DFT results

[RPA@r²SCAN] MoAu4 (I4/m, #87): ΔEf = 0.27 eV atom⁻¹
[PET-MAD-S 1.6 (machine-learned potential)] InYAl (P-62m, #189): shear modulus (VRH average) = 31.19 GPa, VRH Young's modulus = 79.18 GPa, elastic stiffness c11 = 97.16 GPa, elastic stiffness c12 = 31.01 GPa, elastic stiffness c13 = 45.83 GPa, elastic stiffness c33 = 75.23 GPa
[r²SCAN+rVV10] PbBi2S4 (R-3m, #166), -2% biaxial strain in the (0001) plane: atomic volume = 25.7 Å³/atom [observed: unstrained PbBi2S4 (Pnma): volume = 25.19 Å³/atom (diffraction)]
[HSE] V6WFe (Amm2): atomic volume = 13.0 Å³/atom
[rMGGAC] wurtzite ZnTe (P63mc), +2% uniaxial strain along [11-20]: hole conductivity effective mass (directional harmonic mean) = 0.374 mₑ [observed: unstrained ZnTe (phase not stated): hole mass = 0.6 m_e (weighted average)]
[HSE] Mg2TiSiN4 (Pmn2_1, #31), +1.5% biaxial strain in the (001) plane: calculated energy band gap = 3.90 eV
[OFR2] Ta2W3Ti2 (R-3m): ΔEf = 0.00 eV atom⁻¹
[HSE] Sr2Ni4CuSb3 (P-4m2, #115): calculated energy band gap = 0.00 eV
[GGA-PBEsol] TaNiCu2 (Pmmn, #59): atomic volume = 12.6 Å³/atom
[GGA-PBEsol] RbMnSb (P4/nmm) (remark: not the ground state; doubtful): MAE per atom (> 0 for easy axis) = 0.061 meV per atom
[GGA-PBEsol] TaZn (P4/nmm, #129) (remark: without LO-TO splitting): ω_max(Γ) = 189 1/cm
[SCAN] CO2 (Fm-3m, #225) (remark: doubtful: it includes the strain energy of another functional's geometry): energy per atom referenced to the Pa-3 structure = 3834 meV per atom
[r²SCAN] ScNbN2 (P-6m2, #187): ΔEf = -1.73 eV atom⁻¹
[rVV10] C7H3F2As (P21/m) (remark: doubtful): hole conductivity effective mass (directional harmonic mean) = 2.574 mₑ
[GGA-PBEsol] CsKNaYCl6 (F-43m, #216) (remark: doubtful): hole conductivity effective mass (directional harmonic mean) = 1.735 mₑ
[vdW-DF2] CaTiSiGeO7 (P1) (remark: doubtful): CBM effective mass = 3.22 mₑ